Computed values

cubic HfO$_{2}$ [#225] by GW (G0W0 from PBE) → calculated direct band gap 5.218 eV [observed: HfO2 (monoclinic, P21/c): smallest direct gap = 5.61 eV (powder, 300 K, diffuse reflectance)]
Cs2NaInF6 [Fm-3m] by PET-OMat-S (machine-learned potential) → mean atomic volume 18.6 A^3/atom [observed: volume = 17.65 Å³/atom (diffraction)]
zinc-blende Si$_{0.5}$Ge$_{0.5}$ by optB88-vdW → formation enthalpy 0.05 eV atom⁻¹
ScInN2 [R-3m] by LDA → m$_{e}$* 0.39 m₀
hexagonal FeTi$_{6}$TeS [#174], on the lattice of Zr6FeTeS by r²SCAN → density of electronic states g(E) within roughly 0.2 eV on either side of the Fermi level 1.216 states/eV per atom
tetragonal SiAl$_{2}$ [#139] by LAK (remark: doubtful) → mean carrier speed at the Fermi energy 13.07 10⁵ m/s
orthorhombic ordered HgTe$_{0.75}$S$_{0.25}$ [#65] by PET-MAD-S 1.6 (machine-learned potential) → lowest Γ-point phonon frequency excluding acoustic modes (imaginary reported as negative) -39.49 cm⁻¹
SnSTe, freestanding sheet by GGA-PBEsol (remark: doubtful) → work function φ 4.95 eV
orthorhombic TaLaBa$_{2}$O$_{6}$ [#38] by SevenNet-0 (machine-learned potential) → mean atomic volume 18.2 A^3/atom
cubic NiHfGe [#216] by GGA-PBEsol → lattice parameter along the a axis 5.783 Å, theoretical density 10.64 g/cm3, ⟨d$_{NN}$⟩ 2.504 Å, shortest Hf–neighbor distance in the first coordination shell 2.504 Å, longest center-to-vertex distance in the Hf coordination polyhedron 2.504 Å
anti-CdCl2-type Cs$_{2}$O, -1.2% biaxial strain in the (0001) plane by r2SCAN+D3(BJ) → calculated direct band gap 2.133 eV [observed: unstrained Cs2O (R-3m): smallest direct gap = 2.2 eV (powder, 4.2 K, optical absorption)]
3C-SiC [#216] by GFN1-xTB (tight binding) → ΔE relative to P3m1 -18.94 meV/atom
Hf$_{3}$S$_{5}$Te, freestanding sheet, +6% biaxial strain in its plane by PET-OMat-S+D3(BJ) (machine-learned potential) (remark: without LO-TO splitting) → highest optical phonon frequency at Γ 297 cm⁻¹
Y2In [P63/mmc] by vdW-DF-cx → mean atomic volume 27.4 A^3/atom [observed: volume = 28.26 Å³/atom (diffraction)]
ScAl4BN6 [P3m1] by MACE-MPA-0 (machine-learned potential) → mean atomic volume 10.5 A^3/atom
beta-quartz SiO$_{2}$, +2% biaxial strain in the (0001) plane by HSE06@PBE → calculated direct band gap 7.684 eV [observed: unstrained SiO2 (P42/mnm): optical gap = 8.75 eV (single crystal, 290 K, optical absorption threshold)]
PtNiGa2 [P4/mmm], -1.2% biaxial strain in the (001) plane by GGA-PBEsol → mean atomic volume 13.3 A^3/atom
orthorhombic BN [#42], +1.2% uniaxial strain along [100] by rev-vdW-DF2 → longest center-to-vertex distance in the N coordination polyhedron 1.460 Å, mean ε$_{trans}$ -0.226 %
trigonal VPdAgF$_{6}$ [#159] by r²SCAN → max. atomic spin moment m$_{s}$ 1.690 μB
CsCl-type CuZr by LDA → mean atomic volume 16.3 A^3/atom
4H-Ge, +1.5% biaxial strain in the (0001) plane by LDA → lowest Γ-point phonon frequency excluding acoustic modes (imaginary reported as negative) 49.69 cm⁻¹
hexagonal NbMoTe$_{4}$ [#187] by rVV10 → mean atomic volume 27.3 A^3/atom
orthorhombic AgCoB$_{2}$ [#38] by GGA-PBEsol → density of electronic states g(E) within roughly 0.2 eV on either side of the Fermi level 0.425 states/eV per atom, mean carrier speed at the Fermi energy 2.852 10⁵ m/s
orthorhombic Hg$_{2}$Cd$_{5}$SeTe$_{6}$ [#44], +2% biaxial strain in the (001) plane by Stillinger-Weber (force field) → mean atomic volume 33.5 A^3/atom